Simulation summary

| Compound | Symmetry | System | Functional | Remark | Result | experimental value |
|---|---|---|---|---|---|---|
| CsTa24Si6Te24 | No. 83 | - | r2SCAN+rVV10 | - | net magnetization 0.00 μB/atom | - |
| Sr4La2Bi2Mg3NiTa4O24 | No. 2 | - | DFT-r2SCAN | - | ρ_calc 7.46 g/cc; E_coh 6.20 eV atom⁻¹ | - |
| haydeeite (Cu3Mg(OH)6Cl2) | - | - | r2SCAN+U+rVV10 | the magnetic order is undecided | net magnetization 0.17 μB/atom | - |
| Ca6Zr7Tc(BO3)14 | R-3 | - | DFT-r2SCAN | - | average volume per atom 11.3 Å3/atom | - |
| W4B7N7S8 | No. 174 | - | DFT-r2SCAN | - | ρ_calc 5.09 g/cc; E_hull (compound itself excluded from the hull) 20 meV atom⁻¹; E_coh 6.21 eV atom⁻¹ | - |
| Zr3Ti2Si3 | Pnma | - | DFT-r2SCAN | - | net magnetization 0.00 μB/atom | - |
| Ga2AlN3 | Imm2 | - | DD-RSH-CAM with spin-orbit coupling | - | calculated band gap 4.32 eV | Ga2AlN3 (alloy, P63mc): band gap 4.09 eV (film, photoluminescence peak) |
| TlAcS2(0001) surface | No. 166 | - | r2SCAN+rVV10 | - | ionization energy 4.90 eV | - |
| Mg4VO5 | No. 87 | - | DFT-HSE06 | - | E_f -2.73 eV atom⁻¹ | - |
| Cs2MgI2Cl2 | No. 139 | - | DFT-r2SCAN | - | ρ_calc 3.89 g/cc; E_hull (compound itself excluded from the hull) 27 meV atom⁻¹; E_coh 3.09 eV atom⁻¹ | - |
| RuB | No. 194 | - | DFT-r2SCAN | - | average volume per atom 10.1 Å3/atom | - |
| Ti6N7 | No. 164 | - | r2SCAN+rVV10 | - | net magnetization 0.00 μB/atom | - |
| Li2CuZn(311) surface | No. 225 | - | DFT-r2SCAN | - | electron work function 3.20 eV | - |
| Ba15EuNi16O32 | No. 6 | - | r2SCAN+U | - | ρ_calc 6.08 g/cc; E_hull (compound itself excluded from the hull) 45 meV atom⁻¹ | - |
| pyrite-type PdAs2 | - | - | r2SCAN+rVV10 | - | ρ_calc 7.86 g/cc; E_coh 3.88 eV atom⁻¹; DOS at the Fermi level 0.137 per eV per atom | density 7.935 g/cm³ (pyrite, 298 K) |
| Ag2GeTe3(100) surface | No. 9 | - | r2SCAN+rVV10 | may be polar | γ_surf 0.45 J/m^2 | - |
| ErBeAl | No. 186 | - | DFT-r2SCAN | - | ρ_calc 6.13 g/cc; E_hull (compound itself excluded from the hull) 74 meV atom⁻¹; DOS at the Fermi level 0.14 per eV per atom | - |
| K3Cu3P2 | No. 166 | - | DFT-r2SCAN | - | average volume per atom 23.1 Å3/atom | volume 23.53 Å³/atom (diffraction) |
| Y3CuSnS7(10-12) surface | No. 173 | - | DFT-r2SCAN | may be polar | γ_surf 0.72 J/m^2 | - |
| Mo2AlC MAX phase | - | - | DFT-r2SCAN | - | bulk modulus 209 GPa | - |
| Co5Ge(001) surface | No. 67 | - | DFT-r2SCAN | - | electron work function 4.52 eV | - |
| CdSnBi2 | I-42d | (110) surface | r2SCAN+rVV10 | - | electron work function 4.31 eV | - |
| HfSn2O4 | No. 135 | - | DFT-HSE06 | - | E_f -2.21 eV atom⁻¹ | - |
| MoPoO5 | No. 2 | - | DFT-r2SCAN | - | ρ_calc 6.67 g/cc; E_coh 4.79 eV atom⁻¹ | - |
| Ca4Ag4Bi4Ge4(OH)3Se14Cl | No. 2 | - | DFT-HSE06 | - | calculated band gap 1.18 eV | - |
| Hf5Pb2B8 | P-6m2 | - | DFT-r2SCAN | - | average volume per atom 13.2 Å3/atom | - |
| Tl2HgCdInTa3O14 | No. 15 | - | DD-RSH-CAM with spin-orbit coupling | - | calculated band gap 2.89 eV | - |
| Cu2MnN2 | No. 166 | - | DFT-r2SCAN | - | maximum local moment m_max 2.31 μB; saturation magnetization 0.40 T; absolute value of the spin polarization at EF 64 %; FM stabilisation energy against the most favourable competing order 16 meV per magnetic atom | - |
| La2SiSb(111) surface | No. 63 | - | DFT-r2SCAN | perhaps lowered by a distortion | γ_surf 0.57 J/m^2 | - |
| Cu5AlS4 | I-4 | - | DFT-r2SCAN | - | r2SCAN electronic dielectric constant 6.21 | - |
| Zr3AsN3 | No. 162 | - | DFT-r2SCAN | - | net magnetization 0.00 μB/atom | - |
| Pd19Ga2Te30Br6 | P-1 | - | r2SCAN+rVV10 | - | bulk modulus 41 GPa | - |